Calculated properties

tetragonal SnCO4 (space group I-4), biaxial ε∥ = -2.4%, (001) plane
functional: DFT-PBE
strain perpendicular to the (001) plane: 3.632 %

cubic potassium niobate (space group Pm-3m), uniaxial strain ∥ [111]: +2.4%
functional: DFT-PBE
cell volume per atom: 13.1 Å3/atom
experiment: unstrained KNbO3 (P4mm): volume = 12.98 Å³/atom (diffraction)